crystal & space group & system & theory & remark & result & observed \\
\hline
brownmillerite Ba$_2$In$_2$O$_5$ & - & - & SevenNet-l3i5 (machine-learned potential) & - & enthalpy of formation -2.05 eV/atom & - \\
SiSe2 & P-3m1 & - & PBE+D3(BJ) & - & average volume per atom 20.9 Å³/atom & SiSe2 (Ibam): volume = 28.28 Å³/atom (diffraction) \\
Cd$_2$SnO$_4$ & Fd$\bar{3}$m & - & DFT-PBEsol & - & crystallographic density D$_x$ 7.029 g cm⁻³; average distance from each atom to its closest neighbor 2.071 Å; lattice constant a 9.166 Å; ⟨d⟩ from the Cd site to its 6 NNs 2.293 Å & a = 9.206 Å (cubic spinel) \\
Na2LiF3 & P-3m1 & +2% biaxial strain in the (0001) plane, other dimensions held & PBEsol+D3(BJ) & - & strain energy per atom 3.771 meV atom⁻¹; mean biaxial stress (tension positive) 2.656 GPa & - \\
SnPbGe$_2$ & Pmm2 & - & DFT-PBE & - & near-Fermi-level density of states (DOS, window half-width ≈ 0.2 eV) 0.469 states/eV per atom; ⟨v$_F$⟩ 9.312 10⁵ m/s & - \\
GeS & Cmcm & - & MS2 & doubtful: it includes the strain energy of another functional's geometry & ΔE (vs. Pnma phase) 48.37 meV atom⁻¹ & - \\
MgFeClBr$_3$ & - & isolated sheet & HSEsol & - & largest atomic spin magnetic moment 3.615 μ_B & - \\
ordered Sn$_{0.125}$Ge$_{0.875}$ & R3m & (0001)-plane biaxial strain: +3% & MACE-MPA-0 (machine-learned potential) & - & strain energy per atom 17.46 meV atom⁻¹; mean biaxial stress (tension positive) 3.498 GPa & - \\
NaNdZr$_2$O$_6$ & Fm$\bar{3}$m & - & PET-OMat-S (machine-learned potential) & - & average volume per atom 14.1 Å³/atom & - \\
PbCaHf2O6 & P4/mmm & - & DFT-PBEsol & - & enthalpy of formation -2.94 eV/atom & - \\
PdNi$_3$Ge$_4$ & Pm & - & PET-OMat-S (machine-learned potential) & - & isotropic shear modulus μ (Hill approximation) 48.36 GPa; E$_{Hill}$ 129.0 GPa & - \\
Ga$_5$AlN$_4$P$_2$ & Cm & (001)-plane biaxial strain: +1% & MS2 & - & calculated band-gap energy 0.20 eV & - \\
Ge$_2$SiC & P3m1 & - & GFN1-xTB (tight binding) & - & near-Fermi-level density of states (DOS, window half-width ≈ 0.2 eV) 0.132 states/eV per atom & - \\
MgAg2In & Fm-3m & - & DFT-PBE & - & lattice constant a 6.766 Å; crystallographic density D$_x$ 7.611 g cm⁻³; average distance from each atom to its closest neighbor 2.930 Å & - \\
SrTi2ZrO6 & P4/mmm & at 4 GPa & DFT-PBE & - & relative volume variation -2.148 % & - \\
Zr$_6$NbN$_7$ & R$\bar{3}$m & - & DFT-PBEsol & - & near-Fermi-level density of states (DOS, window half-width ≈ 0.4 eV) 0.335 states/eV per atom & - \\